2H-SnS2 (P-3m1), +1.5% shear strain between [1-100] and [0001] by RS-DDH -> computed smallest direct gap 2.767 eV; vs measured: unstrained SnS2 (CdI2 type (C6), P-3m1): smallest direct gap = 2.88 eV (direct transition, optical absorption)
Ag₂SiSe₃ (#15) by hybrid DFT (HSE06) -> density 5.223 g/cm³, mean distance to the nearest neighbour 2.388 Å, lattice constant a 11.85 Å, lattice constant b 7.663 Å, lattice constant c 6.769 Å, β of the conventional cell 96.21 °
GaN, biaxial ε_∥ = +1%, (101̄0) plane by PET-OMat-S (machine-learned potential) -> volume 11.9 Å³/atom; vs measured: unstrained GaN (P63mc): volume = 11.52 Å³/atom (diffraction)
CsScS2 (R-3m) by DFT-PBEsol -> static permittivity 15.4
SrHfO3 (Cmcm), +3% biaxial strain in the (001) plane by MACE-MPA-0+D3(BJ) (machine-learned potential) -> volume 14.1 Å³/atom
ordered Zn₀.₂₅Cd₀.₇₅Te (#160) by DFT (r2SCAN) -> energy of formation -0.55 eV/atom
Ga₂Al₃As₃Sb₂ (#44) by PET-MAD-S 1.6 (machine-learned potential) -> energy of formation -0.39 eV/atom
Sr₂Ag₄Ga₂SnSi (#5) by DFT (r2SCAN) -> energy of formation -0.30 eV/atom
ordered Rb₀.₅K₁.₅O (#115) by DFT (r2SCAN) -> volume 22.6 Å³/atom
Bi₄Se₄IBr₂Cl (#8) by r²SCAN+D3(BJ) -> volume 32.9 Å³/atom
WNbRuCu (#10) by DFT (r2SCAN) -> density 12.45 g/cm³, mean distance to the nearest neighbour 2.726 Å, lattice constant a 4.676 Å, lattice constant b 2.827 Å, lattice constant c 4.708 Å, β of the conventional cell 109.0 °
V₂WSi₆ (#21) by OFR2 -> density of states within about 0.2 eV of the Fermi level 0.442 states/eV per atom
ordered Ge₀.₇₅Si₀.₂₅ (#51), biaxial ε_∥ = -3%, (010) plane by rSCAN -> volume 21.2 Å³/atom
PNO₂Br₆ (#12) by HSE06+D3(BJ) (remark: without LO-TO splitting) -> top optical phonon 2483 cm-1
Sr₂AgO₂Cl (#166) by DFT-PBEsol -> mean electron mass 0.62 m_e
CaTeF₆ (#12) by hybrid DFT (HSE06) -> elastic Debye temperature 299.4 K
MnSn (#198) by AM05 -> net moment 1.50 μB/atom
Cs2GeP2 (Ibam), -1.2% biaxial strain in the (100) plane by PET-MAD-S 1.6 (machine-learned potential) -> energy relative to the unstrained cell 1.717 meV/atom, mean in-plane stress, positive in tension -0.664 GPa
PbS (#11) by DFT-PBEsol -> volume 28.6 Å³/atom; vs measured: PbS (Fm-3m): volume = 25.98 Å³/atom (200 K, diffraction)
Mg₂HgZnTeSe₃ (#25) by mBEEF -> volume 27.9 Å³/atom
NbMo₂ (#63) by DFT (r2SCAN) -> lattice constant a 3.195 Å, lattice constant b 13.62 Å, lattice constant c 4.511 Å, density 9.641 g/cm³, mean distance to the nearest neighbour 2.724 Å, shortest distance from Nb to its first shell of neighbours 2.764 Å
TaTiW₈ (#2) by OFR2 (remark: doubtful: it includes the strain energy of another functional's geometry) -> energy of formation -0.07 eV/atom
CaZrP₂O₈ (#164) by hybrid DFT (HSE06) -> computed smallest direct gap 5.367 eV
TiNbGe2Si2 (F222) by hybrid DFT (HSE06) -> volume 15.0 Å³/atom